Task: estimate the DFT-r2SCAN result for Y2IrO6 [P212121].
Answer: calculated band gap 0.97 eV

Q: What does r²SCAN+rVV10 give for NaNbO3 [R3c]?
A: The density is 4.60 g/cm³, the energy above competing phases is -51 meV/atom and the cohesive energy is 6.06 eV/atom.
Measurements on NaNbO3 (natroniobite) find a density of 4.4 g/cm³ (natural mineral).

Task: estimate the DFT-r2SCAN result for NbW4 (11-20) [R-3m].
Answer: work function 4.69 eV

Q: What does DFT-PBEsol give for Pd2Se3Tl [P-3m1]?
A: The mean surface energy of the equilibrium shape is 0.329 J/m², the share of the equilibrium shape on its main form of face is 64 %, the flatness of the equilibrium shape is 4.08, the elongation of the equilibrium shape is 1, the sphericity of the equilibrium shape is 0.65 and the formation energy of a 5 nm particle is -0.311 eV per atom.

Q: What does r²SCAN (on a learned potential's structures, which DFT didn't relax again where its forces were small, with any size correction from that potential's own relaxations) give for LuScSiO5 [C2/c]?
A: The migration barrier for interstitial Cu along the easiest path is 1.056 eV.

Task: estimate the r²SCAN+U result for In11Mo12O48Rh [Cmmm].
Answer: bulk modulus 212 GPa

Task: estimate the DFT-r2SCAN result for Ba2GeO4 (001) [Pna2_1].
Answer: surface energy 0.69 J/m2

Task: estimate the DD-RSH-CAM with spin-orbit coupling result for cubic CsK2Sb.
Answer: calculated band gap 1.95 eV
When CsK2Sb (Fm-3m) is measured, the band gap is 1.0 eV (cubic, p-type photocathode).

Task: estimate the DFT-HSE06 result for Ca2TaMoO6 [P21/m].
Answer: volume 12.2 Å³/atom

Task: estimate the DFT-r2SCAN result for a single niobium impurity atom in ordered Hf0.5Zr0.5C [P4/mmm].
Answer: heat of solution of Nb -1.61 eV, heat of solution of Nb at saturation -0.14 eV and change of volume by one atom of Nb -4.2 Å³

Task: estimate the DFT-r2SCAN result for O4Y2 (010) [C2/m].
Answer: semilocal ionisation energy 4.81 eV and semilocal electron affinity 0.44 eV

Task: estimate the DFT-r2SCAN result for LuPtIn [P-62m].
Answer: bulk modulus 118 GPa

Task: estimate the DFT-r2SCAN result for CrPt2 [Cmmm].
Answer: calculated band gap 0.00 eV

Q: What does DFT-PBEsol give for Mg31P32Ru32Tl [Cm]?
A: The volume is 14.5 Å³/atom.

Task: estimate the DFT-HSE06 result for Hg2Nb2O7 [Fd-3m].
Answer: calculated band gap 2.09 eV
When it is measured, the band gap is 1.8 eV.

Task: estimate the G0W0 with the Wannier-Mott model (from r²SCAN) result for AgCdInS3 [I-42d] (remark: with the binding by the Wannier-Mott model).
Answer: calculated optical gap by G0W0 and the Bethe-Salpeter equation 1.62 eV and energy of the lowest direct exciton by G0W0 and the Bethe-Salpeter equation 1.62 eV

Task: estimate the DFT-r2SCAN result for Al2Ca3O6 [R3c].
Answer: volume 13.5 Å³/atom
When Al2Ca3O6 (Pm-3m) is measured, the volume is 13.43 Å³/atom (diffraction).

Q: What does RPA, on RPBE's structures give for the (010) surface of Ca5CePd6 [Cmmm]?
A: The adsorption energy of H in the RPA is -0.18 eV, the adsorption energy of CO in the RPA is -0.93 eV and the adsorption energy of H less that of CO in the RPA is 0.75 eV.

Task: estimate the DFT-r2SCAN result for DyS2 [P4/nmm] (remark: 4f moments left out).
Answer: magnetic moment 0.00 μB/atom

Task: estimate the r²SCAN+rVV10 result for Y3TaO7 [C2221].
Answer: bulk modulus 150 GPa

Q: What does DFT-r2SCAN give for ErPdGa2 [Cmcm]?
A: The volume is 17.9 Å³/atom.

Q: What does DFT-r2SCAN give for the (10-10) surface of MoIr3 [P63/mmc]?
A: The surface energy is 3.05 J/m2.

Q: What does DFT-r2SCAN give for CaCu18P18Sr17 (10-11) [P-3m1]?
A: The surface energy is 1.05 J/m2.

Task: estimate the DFT-HSE06 result for Cu2SnSe2S [Cc].
Answer: calculated band gap 0.35 eV